Calculated properties

Formula  Symmetry  System  Functional  Remark  Atomic volume [A^3/atom]  observed
Ni$_6$In$_2$BiSb (nickel indium bismuth antimonide)  P-6m2  -  r²SCAN  -  15.8  -
Ge$_6$Se$_5$Te  C2/m  at 8 GPa  r²SCAN  -  20.6  -
intermetallic Ni$_2$CoAl$_5$  Imm2  -  HSE06  -  12.6  -
CoRu2Pd3  R32  -  GGA-PBEsol  -  13.5  -
C$_2$H$_6$Cd  P2$_1$/c  -  rVV10  -  10.4  volume 11.16 Å³/atom (150 K, diffraction)
Cu4AgSn  C2  -  HSE06  -  14.6  -
PbPdPt$_2$O$_6$ (lead palladium platinum oxide)  Cmmm  -  LDA  -  12.1  -
SrPbAsSbO$_6$  F-43m  -  r²SCAN  -  13.3  -
Sc6AsN5  P31m  -  LDA  doubtful: it relaxed to a cell whose proportions differ from the given one's by over 8%  14.9  -
ScIrFeB2  I-4m2  -  r2SCAN+rVV10  -  11.4  -
CdZn3Se4  I-42m  -  GGA-PBEsol  -  23.7  -
RbKNaAs (rubidium potassium sodium arsenide)  P6$_3$mc  -  HSE06  -  34.6  -